GFN1-xTB (tight binding) run on NbMoW2Se8 (Pmm2) finished: calculated band gap = 0.00 eV
PBE run on PtSe₂, neutral selenium-site vacancy in a sheet, 36-site supercell (remark: doubtful) finished: electron affinity = 4.68 eV
mBJ run on AlInO₃ (R3c) finished: hole mass (harmonic mean over directions) = 3.106 m_e
PBEsol run on SnGe₃Si₈ (P3m1), neutral interstitial lithium atom, 36-site supercell (remark: doubtful) finished: net spin moment of the cell = 0.496 μB, largest spin moment on one atom = 0.010 μB
PBEsol run on BaHfTe₃(100) surface (Pnma), 16.1 Å thick film finished: mean distance to the nearest neighbour = 2.901 Å, distance between the film's outermost nuclei = 15.04 Å, shortest distance between two atoms = 2.683 Å
PBEsol run on ordered RuGe₀.₂₅Si₀.₇₅ (R3), manganese substitutional on ruthenium (next to 1 Ge, 6 Ru and 6 Si), doped with 25% manganese finished: net spin moment of the cell = 1 μB, largest spin moment on one atom = 1.105 μB
PW91 run on RuO2 (I41/amd), (110) surface, 6.7 Å film (remark: doubtful: it includes the strain energy of another functional's geometry) finished: surface energy = 1.51 J/m2
PW91 run on Fe₃Co₂Pt (P2/m) finished: net magnetic moment = 2.09 μB/atom
HSE03 run on w-BN(11-20) surface (P6₃mc), 3.8 Å thick film finished: electron affinity = 3.67 eV; vs measured: BN (cubic, F-43m): electron affinity -0.3 eV
PBEsol run on Sr₂TiSnO₆(100) surface (I4/m), 8.4 Å thick film finished: surface energy = 1.14 J/m2
PBEsol run on ordered Mg₀.₅Cd₀.₅S₀.₅Te₀.₁₂₅Se₀.₃₇₅ (Imm2) finished: formation energy = -0.90 eV/atom
PBE+D3(BJ) run on InGaO₃ (Pna2₁) (remark: doubtful: it includes the strain energy of another functional's geometry) finished: energy of mixing from In2O3 and Ga2O3 in the Pbcn structure = -2.533 meV/atom
PBE run on hexagonal diamond Si (P63/mmc) finished: volume = 20.4 Å³/atom; vs measured: Si (Fd-3m): volume 20.02 Å³/atom (298 K, diffraction)
r²SCAN run on NiPt15 (Im-3m) finished: density of states within about 0.4 eV of the Fermi level = 1.571 states/eV per atom
PBE run on Sn₂CGe(11-20) surface (R3m), 3.9 Å thick film finished: calculated smallest direct gap = 0.631 eV
HSE03 run on InTe, ultrathin sheet finished: ionization energy = 5.38 eV